Calculated properties

- tetradymite-type Sb2Te2Se in R-3m: r²SCAN0 volume 31.9 Å^3/atom [measured: volume 30.32 Å³/atom (302 K, diffraction)]
- MgCu2SiS4 in Pmn21: revPBE volume 19.6 Å^3/atom [measured: volume 18.83 Å³/atom (293 K, diffraction)]
- Ti2Na2As2O in I4/mmm: rev-vdW-DF2 volume 17.8 Å^3/atom
- CdI2-type HfTe2: revPBE+D3 volume 27.8 Å^3/atom
- NiLuSi3 in Cmmm: r²SCAN0 volume 15.5 Å^3/atom
- Al5Er3O12 garnet: HSE06 volume 10.6 Å^3/atom [measured: volume 10.78 Å³/atom (293 K, diffraction)]
- rock-salt TiN in Fm-3m: rev-vdW-DF2 volume 9.4 Å^3/atom [measured: volume 9.49 Å³/atom (diffraction)]
- CaF2-type CoSi2: HSEsol volume 12.2 Å^3/atom [measured: volume 12.87 Å³/atom (diffraction)]
- red bronze Mo3KO9 in C2/m: HSE06 volume 14.3 Å^3/atom [measured: volume 13.59 Å³/atom (diffraction)]
- EuLiPSe4 in Ama2: PBE+D3 volume 24.1 Å^3/atom
- TiBa2Ge2O8 in Cmm2: PBE0 volume 15.9 Å^3/atom [measured: volume 15.61 Å³/atom (diffraction)]
- MnBr2 in P-3m1: LDA volume 24.1 Å^3/atom
- Ti5Si3 in P63/mcm: revTPSS volume 15.1 Å^3/atom [measured: volume 15.57 Å³/atom (diffraction)]
- K2CaC2O6 in R-3m: revPBE volume 15.4 Å^3/atom [measured: volume 13.76 Å³/atom (diffraction)]
- TmAu3 in Pmmn: r²SCAN+rVV10 volume 18.8 Å^3/atom [measured: volume 18.83 Å³/atom (diffraction)]
- tetragonal KHF2: HSE06 volume 13.8 Å^3/atom [measured: volume 13.68 Å³/atom (diffraction)]
- Hg3Bi2S2Cl8 in C2/m: PBE0 volume 27.9 Å^3/atom [measured: volume 26.40 Å³/atom (293 K, diffraction)]
- Pt5Se4 in P21/c: PBEsol volume 18.4 Å^3/atom [measured: volume 18.35 Å³/atom (diffraction)]
- Pd3P2S8 in P-3m1: revTPSS volume 23.8 Å^3/atom [measured: volume 22.54 Å³/atom (diffraction)]
- InSb2S4Cl in C2/m: PBE volume 26.0 Å^3/atom [measured: volume 24.32 Å³/atom (293 K, diffraction)]
- rock-salt YN: RPBE volume 15.1 Å^3/atom [measured: volume 14.65 Å³/atom (diffraction)]
- L10 IrNb: r²SCANh volume 15.7 Å^3/atom [measured: volume 15.68 Å³/atom (diffraction)]
- Heusler SnHfRu2: r2SCAN volume 16.4 Å^3/atom
- brannerite-type V2MgO6: r2SCAN volume 11.2 Å^3/atom [measured: volume 11.28 Å³/atom (diffraction)]